Formula	Symmetry	Theory	Mean atomic volume [Å³ per atom]	expt.
GeTe2	I-42d	DFT-PBEsol	32	-
AlGa2AsSb2	P1	DFT-r2SCAN	27	-
antifluorite Li2S	-	PBEsol+D3(BJ)	15	volume = 15.62 Å³/atom (diffraction)
Pd2PtTe3Se3	P3m1	DFT-r2SCAN	23	-